First-principles data

We ran PBEsol on Y₃Sb₂Te (space group P-3m1) and found that its V/N is 28.5 A^3/atom. When CuPt₂Co (space group I4/mmm) is calculated with PBEsol, the V/N is 13.1 A^3/atom. We ran MACE-MPA-0 (machine-learned potential) on ZrHf₅O₂ (space group C2) and found that its V/N is 17.3 A^3/atom. We ran r2SCAN+D3(BJ)-ATM on AlRhIrW (space group I4/mmm) and found that its V/N is 13.9 A^3/atom. When Al₆Ir₅ (space group Immm) is calculated with r2SCAN+rVV10, the V/N is 14.2 A^3/atom. When Ni₃Cu₅Pt₆Co₂ (space group C2) is calculated with EAM (force field), the V/N is 12.2 A^3/atom. We ran PET-MAD-S 1.6 (machine-learned potential) on PbSn₃Pd₈ (space group Pm) and found that its V/N is 17.2 A^3/atom. Measurements on Ca2AsI (R-3m) find a volume of 31.10 Å³/atom (diffraction). We ran r2SCAN on Ca₂AsI (space group R-3m) and found that its V/N is 31.0 A^3/atom.